Simulation summary

With PBEsol, we obtain for Sn4WTi (Fdd2) (biaxial ε_∥ = +1.5%, (001) plane) a volume of 21.2 Å³/atom.

With HSE03, we obtain for LaYCl6 (P-6) (+3% equibiaxial strain in (0001), other strain components zero) a calculated band gap of 5.19 eV.

As measured, Cr3Si (Pm-3n) has a volume of 11.81 Å³/atom (diffraction). Calculations on Cr3Si (Pm-3n) with r2SCAN yield a volume of 11.2 Å³/atom.

Calculations on Al3P2As (Imm2) with PBE+D3(BJ) (remark: doubtful) yield a mean electron effective mass of 0.32 m_e.

Calculations on AgAl (Pmmn) with r2SCAN yield a lowest optical phonon at the zone centre (negative if imaginary) of 98.92 cm⁻¹.

With PBE, we obtain for zirconium germanate (P2/c) an elastic Debye temperature of 435.2 K.

Calculations on perovskite potassium zinc fluoride (uniaxial [001] strain of -0.75%) with PBE (remark: doubtful) yield a hole mass (harmonic mean over directions) of 1.169 m_e.

Calculations on ordered In0.25Ga0.5Al0.25Se (P3m1) (biaxial ε_∥ = -2%, (0001) plane) with r2SCAN+D4 yield a calculated smallest direct gap of 1.797 eV.

With PBEsol, we obtain for CuNi (P-6m2) (biaxial ε_∥ = -3%, (0001) plane) (remark: doubtful) a strain normal to the (0001) plane of 1.978 %.

With r2SCAN, we obtain for a two-dimensional (2D) nanosheet of ordered MoS1.5Se0.5 (uniaxially strained by -1.5% along a shortest lattice vector) a lattice constant a of 3.168 Å, a lattice constant b of 5.587 Å, a mean distance to the nearest neighbour of 2.419 Å, a height between the outermost atoms of 3.271 Å, a shortest distance from Mo to its first shell of neighbours of 2.396 Å and a longest distance from Mo to its first shell of neighbours of 2.537 Å.

With PW91, we obtain for Ga2Ni9Nb (P4/mmm) (+2% equibiaxial strain in (001), other strain components zero) (remark: doubtful: the average over energy may be far from the value at the Fermi level itself, and can even change the other way) a density of states within about 0.4 eV of the Fermi level of 0.574 states/eV per atom.

Calculations on hexagonal close-packed silver (relaxed from hcp) with r2SCAN yield a density of states within about 0.2 eV of the Fermi level of 0.270 states/eV per atom and a mean Fermi velocity of 13.89 10⁵ m/s.

Calculations on PbGeO2 (P4/nmm) with rev-vdW-DF2 yield a lowest optical phonon at the zone centre (negative if imaginary) of -93.47 cm⁻¹.

With PBE, we obtain for Sn4KP3O12 (R3c) (biaxial ε_∥ = +2.4%, (0001) plane) (remark: doubtful: the cells may differ in a second way, such as a distortion that only some of them made, so their differences needn't come from the stated change) a hole mass (harmonic mean over directions) of 2.322 m_e, an energy relative to the unstrained cell of -0.088 meV/atom and a mean in-plane stress, positive in tension of 0.488 GPa.

Calculations on Ti2CoMnO6 (R3) with RPBE (remark: not the ground state) yield a net magnetic moment of 0.40 μB/atom.

Calculations on titanium orthosilicate (P2) with PBEsol yield a lowest optical phonon at the zone centre (negative if imaginary) of -93.96 cm⁻¹.

Calculations on ScSbS3 (Immm) (P = 4 GPa) with PBE yield a lattice constant a of 3.616 Å, a lattice constant b of 5.100 Å, a lattice constant c of 22.21 Å, a density of 4.262 g/cm³, a mean distance to the nearest neighbour of 2.577 Å and a mean distance from the S site to its 6 nearest neighbours of 2.785 Å.

Calculations on cubic Laves phase lanthanum dialuminide (Fd-3m) (P = 4.5 GPa) with r2SCAN yield a lowest optical phonon at the zone centre (negative if imaginary) of 113.7 cm⁻¹.

With PBE, we obtain for a sheet of MnTiCl6 (+1.2% biaxial strain in its plane) an ionization energy of 6.32 eV.

Calculations on SnPTe3 (C2/m) with optB88-vdW yield a volume of 35.0 Å³/atom.

With LDA, we obtain for ScAlN2 (P-6m2) (+4.5% shear strain between [1-100] and [0001]) (remark: without LO-TO splitting) a highest zone-center phonon frequency of 686 cm-1.

Experiment gives Ge3N4 (phase not stated) a formation enthalpy of -63 kJ/mol. Calculations on α-germanium nitride with r2SCAN (remark: doubtful: it includes the strain energy of another functional's geometry) yield a formation energy of -0.16 eV/atom.

With PBEsol, we obtain for Mn4MgS6 (R-3) (biaxial ε_∥ = -2.4%, (0001) plane) a density of states within about 0.4 eV of the Fermi level of 0.579 states/eV per atom, a spin polarisation near the Fermi level of -0.23 %, a largest spin moment on one atom of 2.858 μB, an energy relative to the unstrained cell of 6.429 meV/atom and a mean in-plane stress, positive in tension of -2.830 GPa.

Calculations on ordered Sn0.75Si0.25O2 (C2/m) with r2SCAN yield a shortest distance from Sn to its first shell of neighbours of 1.999 Å and a longest distance from Sn to its first shell of neighbours of 2.099 Å.